First-principles data

* Ni2AuGa (P4/mmm), +2.4% biaxial strain in the (001) plane: r²SCAN density of states N(E) averaged over approximately E$_{F}$ ± 0.2 eV 0.371 states/eV per atom, ⟨v$_{F}$⟩ 2.757 10⁵ m/s, E(ε) − E(0) 7.322 meV per atom, average in-plane stress (tensile positive) 3.598 GPa
* tetragonal GdCuMnGe$_{2}$ (I-4m2): PET-OMat-S (machine-learned potential) heat of formation -0.47 eV/atom
* tetragonal NbAgIn$_{2}$ (P4/mmm): r²SCAN ρ$_{ab}$ (phonon-limited, 300 K) 10.80 μΩ-cm, phonon-limited electrical resistivity ρ$_{c}$ at 300 K 9.932 μΩ-cm, electron-phonon coupling strength λ 0.141, electronic mean free path at T = 300 K 22.57 nm
* V2Au (C2/m), -1.6% uniaxial strain along [001]: r²SCAN+SOC calculated energy gap 0.00 eV
* tetragonal Na$_{3}$H$_{2}$F (I4/mmm): HSE calculated energy gap 5.04 eV
* orthorhombic ZnAg$_{2}$SiS$_{4}$ (Pmn2$_{1}$): GGA-PBEsol lowest zone-center optical phonon frequency (negative if imaginary) 36.36 cm-1, direction-averaged optical dielectric constant 6.812, orientationally averaged refractive index in the long-wavelength limit 2.610
* chalcostibite CuSbS2 (Pnma): GGA-PBEsol lowest zone-center optical phonon frequency (negative if imaginary) 30.76 cm-1, κ$_{l}$,avg (300 K) 3.193 W/m-K, κ$_{l}$,avg (300 K, no isotope scattering) 3.204 W/m-K; vs experiment: thermal conductivity 1.5 W/(m K) (300 K)
* tetragonal Mg$_{2}$PbSe$_{4}$ (I-42m): r²SCAN electron effective mass m* 0.63 m0